When LaAgOS (space group Cmme) is calculated with MACE-MPA-0 (machine-learned potential), the energy of formation is -2.1 eV/atom.
We ran rigid-ion Morse (force field) on CaGeO3 perovskite (space group Pnma) (-1.5% biaxial strain in the (100) plane) and found that its volume is 10 Å³/atom. Experiment gives unstrained CaGeO3 (Pnma) a volume of 10.32 Å³/atom (diffraction).